(110) alpha-WB surface [I41/amd, tetragonal], 4.4 Å film by GGA-PBEsol -> density of states within about 0.4 eV of the Fermi energy 0.439 states/eV per atom
tetragonal AgGaO2 [I-42d, tetragonal] by GGA-PBEsol -> unit-cell edge length a 5.056 Å, lattice parameter c 8.379 Å, density 6.498 g/cm^3, average nearest-neighbor distance 1.974 Å, shortest interatomic distance d_min 1.850 Å
H4MgCdO4 [C2/m], sheet, 1 layer by r²SCAN+D3(BJ) (remark: doubtful) -> hole effective mass (harmonic mean over directions) 1.208 m_0
Zr2Rh2BiSb [R3m], Pb substituting for Bi, 1 in 4 by GGA-PBE -> ΔE_sub 0.85 eV
sudovikovite (PtSe2), neutral V_{Se} center, under +1.6% of biaxial strain in the (0001) plane, 27-atom cell, Pt-rich by GGA-PBE (remark: doubtful: it includes the strain energy of another functional's geometry) -> defect formation enthalpy ΔHf 1.48 eV
hexagonal MoWS4 [P-6m2, hexagonal], neutral S_{Mo} center, 24-atom cell by r²SCAN+D3(BJ) -> computed largest Eg near the Fermi energy 0.401 eV, computed E_gap (HOMO-LUMO) 0.105 eV; vs lab value: undoped MoWS4 (alloy, P63/mmc): band gap 1.4 eV (photoluminescence at ambient conditions)
orthorhombic SiGe [Pnma, orthorhombic], Sb_{Ge} center, 1 in 16 by PET-OMat-S (machine-learned potential) -> ΔE_sub 0.68 eV
(110) rock-salt NaCl surface [Fm-3m, cubic], 16.1 Å film by GGA-PBE -> VBM depth below vacuum 6.28 eV; vs lab value: NaCl (Fm-3m): ionisation energy 9 eV
hexagonal Al2SeS [P-6m2, hexagonal], neutral Al_{Se} center, 32-atom cell by PBE+D3(BJ) (remark: doubtful: the moment doesn't fit the electron count, so bands are partly filled on this k-mesh) -> computed E_gap (HOMO-LUMO) 0.000 eV
MnP-type IrSi [Pnma], (001) surface, 9.4 Å film by MACE-MPA-0 (machine-learned potential) -> surface energy σ 2.11 J/m2
(100) orthorhombic InGaAs2 surface [Pmn21, orthorhombic], 8.3 Å film by HSEsol -> EA 3.74 eV
BaSnGe2 [Cmcm] by LDA -> enthalpy of formation -0.46 eV per atom
Ru2RhCo2 [R3m], (11-20) surface, 6.5 Å film by GGA-PBEsol -> density of states within about 0.2 eV of the Fermi energy 1.417 states/eV per atom, near-EF spin polarization -9.43 %, largest on-site spin moment 1.669 μ_B
(10-10) trigonal Ti3CN2 surface [P-3m1, trigonal], 10.4 Å film by GGA-PBEsol -> work function 3.86 eV
PbNbO3 [Pm-3m] by r²SCAN -> unit-cell edge length a 4.058 Å, density 8.649 g/cm^3, average nearest-neighbor distance 2.197 Å, average distance from Pb to its 12 nearest neighbors 2.870 Å
(11-20) rhombohedral In2CS surface [R3m, rhombohedral], 9.6 Å film by r²SCAN -> VBM depth below vacuum 4.81 eV
LaBiAl2O6 [R32], Ti substituting for Bi, 1 in 4 by GGA-PBEsol -> unit-cell edge length a 5.325 Å, lattice parameter c 12.99 Å, mean distance between the dopant and its 3 nearest neighbours 2.081 Å, change in cell volume per atom -1.182 %
(11-20) rhombohedral Zn2SSe surface [R3m, rhombohedral], 3.9 Å film by RPBE -> EA 3.06 eV
tetragonal Pb3ZrTi2O9 [P4mm, tetragonal], F_{O} center (site 6 of 6), 1 in 18 by HSEsol -> computed largest Eg near the Fermi energy 2.688 eV, computed E_gap (HOMO-LUMO) 0.000 eV
orthorhombic YSc2N3 [Pmmm, orthorhombic], neutral Sc_{Y} center, 24-atom cell, from the pure elements by GGA-PBE (remark: doubtful: it includes the strain energy of another functional's geometry) -> defect formation enthalpy ΔHf -0.84 eV
cubic Ti2MoAl [Fm-3m, cubic] by LDA -> V/N 15.0 Å³/atom
TaNbP4 [Cm], Hf substituting for Nb, 1 in 6 by r²SCAN -> computed E_gap (HOMO-LUMO) 0.000 eV
InGaAsSb [P3m1] by GGA-PBE -> density of states within about 0.4 eV of the Fermi energy 0.133 states/eV per atom
orthorhombic TiTaSiGe [Pmmn, orthorhombic] by GGA-PBE -> enthalpy of formation -0.35 eV per atom